ordered Sb2Se1.5Te1.5 in No. 12
functional: PBEsol+D3
formation energy: -0.19 eV per atom

S-phase MgCuAl2
functional: GGA-PBEsol
formation energy: -0.19 eV per atom
experimental value: formation enthalpy = -63.22 kJ/mol

Ta2TiC3 in No. 71
functional: MACE-MPA-0 (machine-learned potential)
formation energy: -0.78 eV per atom

Ge3Si7C2 in Cm
functional: GGA-PBEsol
formation energy: 0.22 eV per atom